| Crystal | Space group | Case | Functional | Result | experiment |
|---|---|---|---|---|---|
| Ti5In4Al | P4/mmm, no. 123 | (110) surface plane | r2SCAN | work function 4.03 eV | - |
| La3SnS6 | Cmc21 | - | r2SCAN+rVV10 | magnetic moment 0.00 μB/atom | - |
| La2Os | Pnma, no. 62 | (110) surface plane | r2SCAN | work function 2.69 eV | - |
| MnAs2O6 | P-31m, no. 162 | - | r2SCAN+U | bulk modulus 153 GPa | - |
| SrAg6Ge2 | P4/mmm, no. 123 | element: Ag | r2SCAN, initial state alone | mean initial-state estimate of the Ag 3d5/2 binding energy 368.42 eV; range of the initial-state estimates of Ag 3d5/2 over the sites 0.32 eV | - |
| Ba2CaO3 | Fddd, no. 70 | - | diffusion Monte Carlo on cohesion (with LDA's fixed nodes, against r2SCAN) | correction by diffusion Monte Carlo to the cohesive energy -0.06 eV per atom | - |
| SnSiTe3 | P-31m, no. 162 | - | r2SCAN+rVV10 | shear modulus 12 GPa; Young's modulus 32 GPa | - |
| Au2ZrAl | Pmmn, no. 59 | - | the RPA on the bulk modulus (on r2SCAN's orbitals) | bulk modulus by the RPA 152 GPa | - |
| K3NS2O6·H2O | P-1, no. 2 | - | r2SCAN | volume 13.9 Å³/atom | volume = 14.07 Å³/atom (diffraction) |
| Ca2IrN2 | I4/mmm, no. 139 | - | r2SCAN | shear modulus 55 GPa; Young's modulus 139 GPa | - |
| In8As7P | F-43m, no. 216 | - | r2SCAN+rVV10 | magnetic moment 0.00 μB/atom | - |
| SrAg3Si | P4/nmm, no. 129 | - | r2SCAN | magnetic moment 0.00 μB/atom | - |
| CdGaAlS4 | I-4, no. 82 | - | HSE06 | calculated least direct gap 3.62 eV | - |
| RbIrS2 | R-3m | - | the RPA on a second structure type (on r2SCAN's orbitals) | relative energy of the chalcopyrite form by the RPA 281 meV per atom; absolute RPA energy difference from the chalcopyrite form 281 meV per atom | - |
| RbSm2Ag3Se5 | Cmcm | - | r2SCAN+rVV10 | bulk modulus 45 GPa | - |
| Sr4SeS3 | C2/m, no. 12 | - | DD-RSH-CAM with spin-orbit coupling | calculated excess of the least direct gap over the band gap by DD-RSH-CAM 0.40 eV | - |
| GaAl4Sb5 | Imm2, no. 44 | - | r2SCAN+rVV10 | volume 29.0 Å³/atom | - |
| Li2CrO3 | C2/c, no. 15 | - | r2SCAN+U | largest atomic moment 1.57 μB; magnetisation 0.00 T; lead of parallel spins over the best other order -2 meV per magnetic atom | - |
| Mg2Ge3O8 | C2/m, no. 12 | - | AFQMC on the volume (with the RPA's size correction and r2SCAN's curve) | bulk modulus by AFQMC 160.5 GPa; volume by AFQMC 10.35 Å³ per atom | - |
| HfTiNi2H6 | Amm2, no. 38 | - | r2SCAN | shear modulus 75 GPa; Young's modulus 197 GPa | - |
| HoCoAl2 | Cmcm, no. 63 | - | r2SCAN | shear modulus 51 GPa; Young's modulus 129 GPa | - |
| CaFeO3 | Pnma | j: 1.0, double counting: following, bands: r2scan, kelvin: 600 | r2SCAN+DMFT at 600 K with J = 1 eV, paramagnetic | paramagnet's gap by DMFT 0.0 eV; paramagnet's largest lasting local moment along one axis by DMFT 3.78 μB; largest instantaneous local moment along one axis by DMFT 3.944 μB | - |
| aluminium (Al) | - | - | r2SCAN | shear modulus 44.3 GPa; Young's modulus 115 GPa | shear modulus = 25 GPa (fcc, 298 K), Young's modulus = 70 GPa (fcc) |
| CuMnTeO6 | Pc, no. 7 | - | r2SCAN+U | largest atomic moment 2.67 μB; magnetisation 0.25 T; lead of parallel spins over the best other order -3 meV per magnetic atom | - |